Calculated properties

crystal	space group	measured	method	remark	ΔE_f [eV atom⁻¹]
SrHg	Pm-3m	-	MACE-MPA-0 (machine-learned potential)	-	-0.53
Ba3Ti2PbO9	Cmmm	-	optB88-vdW	doubtful: it includes the strain energy of another functional's geometry	-2.93
BeLa2Sb2Te	P-6m2	-	r2SCAN	-	-0.83
rock salt stannous sulfide	Fm-3m	SnS (herzenbergite, Pnma): formation enthalpy -24 kcal/mol	LDA	-	-0.53
Ba2BiTaO6	P21/c	-	PBE	doubtful: it includes the strain energy of another functional's geometry	-2.39
PtAl2	I4/mcm	PtAl2 (Fm-3m): formation enthalpy -252 kJ/mol (quoted from the de Boer and Pretorius compilations)	LDA	-	-0.72
Ca4IBr7	Cm	-	PBEsol	-	-2.14
Ga5AlAs5Sb	P3m1	-	PET-OMat-S (machine-learned potential)	-	-0.30
Li2SbBiO6	R3	-	AM05	doubtful: it includes the strain energy of another functional's geometry	-1.38
Pb2ZrGeO6	Amm2	-	PBEsol	-	-1.99
TaNbN2	P-6m2	-	PBEsol	-	-1.35
CdNiTe2	Cm	-	PBEsol	-	-0.09
ZrGeO4 (zirconium orthogermanate)	I-4m2	-	MACE-MPA-0+D3(BJ) (machine-learned potential)	-	-2.59
PbSi3C2Ge2	Cmm2	-	AM05	doubtful: it includes the strain energy of another functional's geometry	0.47
Sc2Ru3Cu3C2	Pmmm	-	PET-MAD-S 1.6 (machine-learned potential)	-	-0.10
CdCo3O4	Cm	-	PBEsol	not the ground state	-0.70